DFT results

monoclinic Fe5Ag2NaS9 [P21] by r2SCAN → E_f -0.55 eV atom⁻¹
MnWN2 [P63/mmc] by r2SCAN → E_f -0.63 eV atom⁻¹
orthorhombic TiFe2Si [Pnma] by HSE06 → computed band-gap energy 0.00 eV [experiment: TiFe2Si (full Heusler L2_1, Fm-3m): band gap 0.4 eV (film, 300 K, optical absorption)]
tetragonal SnZr2O2 [I4/mmm] by r2SCAN → theoretical density 6.93 g cm⁻³, energy relative to competing phases 136 meV/atom, atomisation energy per atom 6.41 eV atom⁻¹, Fermi-level density of states 0.43 per eV per atom
Mo3Mn [Fm-3m], (221) surface by r2SCAN → work function φ 4.15 eV
tetragonal ThCu2O4 [I41/a] by a test of r2SCAN+U's magnetic order (no splitting calculated) (remark: not an altermagnet) → average altermagnetic splitting ⟨ΔE⟩ from HSE06 0.000 eV
Al3SiBC4 [R3m], (0001) surface by r2SCAN (remark: may be polar) → surface energy per unit area 1.82 J m⁻²
tetragonal Sr5P2O2 [P42/mbc] by r2SCAN+rVV10 → E_f -2.05 eV atom⁻¹
hexagonal GaIr4Mn [P-6m2] by r2SCAN → theoretical density 17.59 g cm⁻³, energy relative to competing phases 165 meV/atom, atomisation energy per atom 5.94 eV atom⁻¹, Fermi-level density of states 0.86 per eV per atom
orthorhombic Y2RuO7 [Pmc21] by r2SCAN+rVV10 → volume per atom 13.4 Å³ per atom
triclinic C5H4O3N2S2 [P-1] by diffusion Monte Carlo on cohesion (with LDA's fixed nodes) → DMC cohesive energy 4.80 eV atom⁻¹
cubic Rh2VSc [Fm-3m] by r2SCAN → E_f -0.64 eV atom⁻¹
Pr2CoO4 [Cmce] by r2SCAN+U → E_f -2.93 eV atom⁻¹
monoclinic Ag2GeMo2S3 [Pm] by r2SCAN+rVV10 → rigidity modulus 32 GPa, Young's modulus E 86 GPa
CaMn2GeN4 [Pc] by r2SCAN (remark: the magnetic order is undecided) → total magnetic moment per atom 0.18 μ_B/atom
ZrTi3Cr2Mn3Fe3 [P3m1], (0001) surface by r2SCAN → surface energy per unit area 2.36 J m⁻²
triclinic AsTeF [P-1] by r2SCAN+rVV10 → E_f -1.01 eV atom⁻¹
ZrGe2N4 [R-3m] by r2SCAN → total magnetic moment per atom 0.00 μ_B/atom
trigonal Ti8Si [P-3m1] by r2SCAN → E_f -0.21 eV atom⁻¹
tetragonal CdBaOS [I-4m2], (105) face by r2SCAN → surface energy per unit area 0.60 J m⁻²
cubic Ge3Sb4 [P-43m] by r2SCAN+rVV10 → theoretical density 5.76 g cm⁻³, energy relative to competing phases 123 meV/atom, atomisation energy per atom 3.21 eV atom⁻¹, Fermi-level density of states 0.11 per eV per atom
monoclinic CdIrFe3 [C2/m] by r2SCAN → theoretical density 10.72 g cm⁻³, energy relative to competing phases 33 meV/atom, atomisation energy per atom 4.54 eV atom⁻¹, Fermi-level density of states 0.37 per eV per atom
MgPtMoO6 [P42nm] by r2SCAN → volume per atom 10.9 Å³ per atom
orthorhombic trifluoroborane [P212121] by r2SCAN+rVV10 → energy relative to competing phases -1087 meV/atom
cubic MgNaSb [F-43m] by r2SCAN, for one domain at 0 K → magnitude of the longitudinal piezoelectric coefficient d33 along c 0.0 pC/N
trigonal BiMg3Li2SbTe [P3m1] by HSE06 → computed smallest valence-to-conduction band separation at the same k-point 1.74 eV
cubic V2SiO4 [Fd-3m] by r2SCANh → volume per atom 9.9 Å³ per atom
CaMgFeTe3 [P21/m] by r2SCAN → largest atom-resolved magnetic moment 3.26 μB, saturation magnetic polarisation Js 0.00 T, ferromagnetic stabilization energy relative to the lowest competing magnetic order -203 meV per magnetic atom
monoclinic ZnMnCaP2 [P21/c] by r2SCAN → largest atom-resolved magnetic moment 3.84 μB, saturation magnetic polarisation Js 0.00 T, ferromagnetic stabilization energy relative to the lowest competing magnetic order -261.2 meV per magnetic atom
orthorhombic ordered Ge0.25Si0.75 [C2221] by r2SCAN → E_f 0.01 eV atom⁻¹
TlOsO3 [P-31c] by r2SCAN → E_f -1.04 eV atom⁻¹
orthorhombic CrAlPtSe4 [Imma] by r2SCAN+rVV10 → computed smallest valence-to-conduction band separation at the same k-point 0.67 eV